DFT results

At the MACE-MPA-0 (machine-learned potential) level, Hg2GaAlO4 in P-3m1 shows a bulk modulus of 124 GPa. According to DFT (r2SCAN), trigonal CdZn2Se3 in P3m1 has a bulk modulus of 60 GPa. According to DFT (PBE), tetragonal cadmium oxide (CdO) in P42/mnm has a bulk modulus of 82 GPa. Experiment gives CdO (Fm-3m) a bulk modulus of 140 GPa. At the PET-MAD-S 1.6 (machine-learned potential) level, cesium hexaiodostannate double perovskite shows a bulk modulus of 10 GPa. According to PBE+D3, cubic arsenic (As) in Pm-3m has a bulk modulus of 81 GPa. In experiments on As (R-3m), the bulk modulus is 41.2 GPa (single crystal, single-crystal X-ray diffraction in helium at room temperature). According to PET-MAD-S 1.6 (machine-learned potential), Al2AsSb in R3m has a bulk modulus of 58 GPa. According to DFT (PBEsol), HfO2 in P42/nmc has a bulk modulus of 207 GPa. Experimentally, HfO2 (PbCl2 type, Pnma) has a bulk modulus of 340 GPa. At the rSCAN level, rock-salt BaS in Fm-3m shows a bulk modulus of 44 GPa. Measurements on BaS (Fm-3m) find a bulk modulus of 55.6 GPa. At the PET-OMat-S (machine-learned potential) level, rhombohedral RhNi4 in R-3m shows a bulk modulus of 209 GPa. At the WC level, silicon-I shows a bulk modulus of 91 GPa. As measured, it has a bulk modulus of 98 GPa (cubic diamond, 298 K). According to PET-OMat-S (machine-learned potential), rhombohedral V3Mo2N5 in R-3m has a bulk modulus of 290 GPa. According to PET-OMAD-S (machine-learned potential), rhombohedral nickel monoaluminide (NiAl) in R-3m (initialized in the C2/m phase) has a bulk modulus of 137 GPa. In the lab, NiAl (Pm-3m) shows a bulk modulus of 166 GPa.